According to PET-MAD-S 1.6 (machine-learned potential), ordered W<sub>0.5</sub>Mo<sub>0.5</sub>GeSi (space group P4mm) has a bulk modulus B<sub>0</sub> of 183 GPa.
According to PET-MAD-S 1.6 (machine-learned potential), HfMoN<sub>2</sub> (space group P-3m1) has a bulk modulus B<sub>0</sub> of 266 GPa.
At the PET-MAD-S 1.6 (machine-learned potential) level, Ba2TiO4 (space group I4/mmm) (on the lattice of Ba2HfO4) shows a bulk modulus B<sub>0</sub> of 64 GPa.
According to MACE-MPA-0 (machine-learned potential), ordered NaTa<sub>0.5</sub>Nb<sub>0.5</sub>O<sub>3</sub> (space group P4/mmm) has a bulk modulus B<sub>0</sub> of 183 GPa.
According to PET-OMat-S (machine-learned potential), Fe<sub>3</sub>Pt<sub>2</sub>Pd<sub>3</sub>Mn<sub>4</sub> (space group P2/m) (remark: not the ground state) has a bulk modulus B<sub>0</sub> of 108 GPa.
According to MACE-MPA-0 (machine-learned potential), ZrV2N3 (space group C2/m) has a bulk modulus B<sub>0</sub> of 206 GPa.
At the PBEsol level, InAl2N3 (space group P3m1) shows a bulk modulus B<sub>0</sub> of 173 GPa.
According to PBE, Ga<sub>4</sub>Sb<sub>3</sub>Bi (space group P-4m2) has a bulk modulus B<sub>0</sub> of 40 GPa.
At the PBEsol level, MgSnN2 (space group R-3m) shows a bulk modulus B<sub>0</sub> of 170 GPa.
According to r2SCAN, AuAlGa (space group F-43m) has a bulk modulus B<sub>0</sub> of 109 GPa.
According to LDA, fcc Ag has a bulk modulus B<sub>0</sub> of 139 GPa. In the lab, it shows a bulk modulus of 103.8 GPa (300 K, adiabatic).
At the MACE-MPA-0 (machine-learned potential) level, Co<sub>3</sub>Cu<sub>2</sub> (space group Immm) shows a bulk modulus B<sub>0</sub> of 169 GPa.
According to LDA, ordered Cd<sub>0.5</sub>Zn<sub>0.5</sub>Te (space group P3m1) has a bulk modulus B<sub>0</sub> of 49 GPa.
At the LDA level, wurtzite Si<sub>0.5</sub>Ge<sub>0.5</sub> shows a bulk modulus B<sub>0</sub> of 86 GPa.
According to PBE, rocksalt BaSe has a bulk modulus B<sub>0</sub> of 36 GPa. Experiment gives it a bulk modulus of 41.5 GPa.
According to PET-MAD-S 1.6 (machine-learned potential), ordered Mg<sub>0.5</sub>Zn<sub>0.5</sub>O (space group R-3m) has a bulk modulus B<sub>0</sub> of 170 GPa.
At the PBEsol level, ordered KTa<sub>0.5</sub>Nb<sub>0.5</sub>O<sub>3</sub> (space group P4/mmm) shows a bulk modulus B<sub>0</sub> of 197 GPa.
According to r2SCAN, Ba<sub>8</sub>As<sub>4</sub>OH<sub>2</sub> (space group I4/mmm) has a bulk modulus B<sub>0</sub> of 39 GPa.
According to r²SCAN+rVV10, YAlInN<sub>3</sub> (space group P3m1) has a bulk modulus B<sub>0</sub> of 199 GPa.
According to MACE-MPA-0 (machine-learned potential), B20 NiSi (space group P213) has a bulk modulus B<sub>0</sub> of 188 GPa. Experiment gives it a bulk modulus of 161 GPa (powder, diamond anvil cell XRD at room temperature).
According to PET-OMat-S (machine-learned potential), NaZnAs (space group P4/nmm) has a bulk modulus B<sub>0</sub> of 34 GPa.
According to SevenNet-0 (machine-learned potential), SiSnGe2O8 (space group Cmmm) has a bulk modulus B<sub>0</sub> of 202 GPa.
According to PBEsol, TiMoRh<sub>3</sub>Co<sub>3</sub> (space group P4mm) has a bulk modulus B<sub>0</sub> of 272 GPa.
At the MACE-MPA-0 (machine-learned potential) level, Cu1 Mo9 Pt1 Ru1 (space group P4mm) shows a bulk modulus B<sub>0</sub> of 230 GPa.